Computed values

compound  symmetry  case  theory  remark  formation energy from the elements [eV/atom]  expt.
orthorhombic CdHg2Se2Te  Imm2  -  MACE-MPA-0 (machine-learned potential)  -  -0.17  -
trigonal Cs2PtC2  P-3m1  -  PET-OMAD-S (machine-learned potential)  -  -0.05  -
monoclinic Ta3Nb2VN6  Pm  -  PBE  -  -1.14  -
tetragonal BaSrZr2O6  P4/mmm  -  PBEsol  -  -3.37  -
trigonal GeSiC2  P-3m1  -  r2SCAN  doubtful: it includes the strain energy of another functional's geometry  0.48  -
rhombohedral GeSb2STe3  R3m  -  rev-vdW-DF2  -  -0.16  -
η-Cu2In  P63/mmc  -  revPBE  -  0.10  formation enthalpy -24 kJ/mol (η)
tetragonal Y2ScInN4  I4/mmm  -  SevenNet-l3i5 (machine-learned potential)  -  -1.23  -
tetragonal Cd2SSe  P4/mmm  -  r²SCAN+rVV10  doubtful: it includes the strain energy of another functional's geometry  -0.68  -
ZrAl2  Fddd  -  PBE  -  -0.23  ZrAl2 (P63/mmc): formation enthalpy -169 kJ/mol, or -0.584 eV per atom (give or take 0.023, at 298 K, by solution calorimetry)
monoclinic NaFeSn2O6  C2/c  -  LAK  not the ground state; doubtful: it includes the strain energy of another functional's geometry  -1.86  -
cubic BaSrTi2O6  Fm-3m  -  SevenNet-0 (machine-learned potential)  -  -3.15  -
trigonal InGaAsSb  P3m1  -  PET-OMAD-S (machine-learned potential)  -  -0.13  -
trigonal In3GaSb2As2  P3m1  -  PBE  -  -0.15  -
cubic Mn3Co5  Im-3m  -  PBE  -  0.00  -
monoclinic Zr2Ta2WRe  C2/m  -  PBE+rVV10L  doubtful: it includes the strain energy of another functional's geometry  -0.21  -
NbWTe4  -  sheet  r2SCAN  doubtful: it includes the strain energy of another functional's geometry  -0.28  -
tetragonal Cd3S2Te  I-4m2  -  WC  -  -0.51  -
orthorhombic Eu2Pd2Al  Fdd2  -  PBE+U  -  -0.69  -
rhombohedral ZrTaC  R3m  -  RPBE  -  -0.60  -
orthorhombic SnGe3Se4  Cmmm  -  SevenNet-0 (machine-learned potential)  -  -0.25  -
orthorhombic CdMnZnSe3  Imm2  -  LDA  not the ground state  -0.35  -
tetragonal La2CoHfO6  P4/mmm  -  PBEsol  doubtful  -2.90  -
orthorhombic CaCO3  Pnma  -  MACE-MPA-0 (machine-learned potential)  -  -2.45  formation enthalpy -1207.8 kJ/mol (aragonite, single crystal, 298 K)
trigonal ZrSi3C2Ge2  P3m1  -  r2SCAN  -  0.12  -
orthorhombic Pd3Au2NiSn2  Pmm2  -  rVV10  doubtful: it includes the strain energy of another functional's geometry  -0.16  -
rhombohedral MgAu2PbSn2  R3m  -  MACE-MPA-0 (machine-learned potential)  -  -0.26  -
Sc2SSe2  -  sheet  PBEsol  -  -1.74  -
rhombohedral Y2ScBiO6  R3  -  PBE  -  -2.87  -
rhombohedral InAlO3  R-3c  -  PW91  doubtful: it includes the strain energy of another functional's geometry  -2.21  -
orthorhombic CoNiC2  Amm2  -  MACE-MPA-0 (machine-learned potential)  -  0.62  -
orthorhombic LiBiTi2O6  Pmm2  -  SevenNet-0 (machine-learned potential)  -  -2.50  -